First-principles data

r2SCAN predicts that CuIn2N4P (I-4) has a net magnetic moment μ of 0.00 μ_B/atom.
Measurements on Fe3Se4 (C2/m) find a saturation moment per atom of 0.1286 μB (powder, experimental value quoted from Lambert-Andron 1969). PBE predicts that Fe3Se4 (triiron tetraselenide) (Pmm2) has a net magnetic moment μ of 0.00 μ_B/atom.
r2SCAN gives beta-PtO2 (Pnnm) a high-frequency dielectric constant ε_∞ (r2SCAN) of 12.94.
r2SCAN gives the Y-Th-Fe compound YThFe4 (F-43m) a mean atomic volume of 16.9 A^3/atom.
an optimally tuned hybrid (PBE-based) gives MgIn2Se4 (magnesium indium selenide) (I-4) a tuned fraction of short-range exact exchange of 33.3 % and a second central moment of the Wannier function used in the tuning procedure of 2.38 Å².
PBE predicts that YSF (R-3m) has a net magnetic moment μ of 0.00 μ_B/atom.
r2SCAN gives Y6CoTe2 (Amm2) a max. atomic moment of 1.31 μ_B, a μ_0M_s of 0.00 T, an absolute DOS spin polarization at E_F of 0.0 % and an energy of the lowest non-ferromagnetic order relative to the ferromagnetic state of -17 meV per magnetic atom.
r2SCAN predicts that the Eu-Ni-Ga compound EuNiGa2 (Cmcm) has a crystallographic density D_x of 7.72 g/cm³, an energy relative to competing phases of 9 meV atom⁻¹, a cohesive energy of 3.68 eV/atom and an electronic DOS g(E_F) of 0.75 per eV per atom.
r2SCAN+rVV10 gives LiGaGe (lithium gallium germanide) (P63mc) a calculated band-gap energy of 0.00 eV.
r2SCAN+U gives K2CoCl4 (P21/m) a formation enthalpy of -1.75 eV/atom.
r2SCAN predicts that CoBeB (P3212) has a mean atomic volume of 7.5 A^3/atom.
r2SCANh predicts that RaTiO3 (radium titanium oxide) (R3m) has a formation enthalpy of -3.31 eV/atom.
r2SCAN+rVV10 gives Al4V2O11 (aluminum vanadium oxide) (P321) a crystallographic density D_x of 3.48 g/cm³, an energy relative to competing phases of 98 meV atom⁻¹ and a cohesive energy of 6.24 eV/atom.
PBEsol+U+V (U and V by linear response) gives FeS2O7 (C2) a PBEsol+U+V max. site moment of 3.49 μ_B.
r2SCAN predicts that CsPdMoF6 (cesium palladium molybdenum fluoride) (Imma) has a max. atomic moment of 1.58 μ_B, a μ_0M_s of 0.07 T and an energy of the lowest non-ferromagnetic order relative to the ferromagnetic state of -104 meV per magnetic atom.
r2SCAN predicts that Ba2CrRuO6 (barium chromium ruthenium oxide) (P-6m2) has a formation enthalpy of -2.40 eV/atom.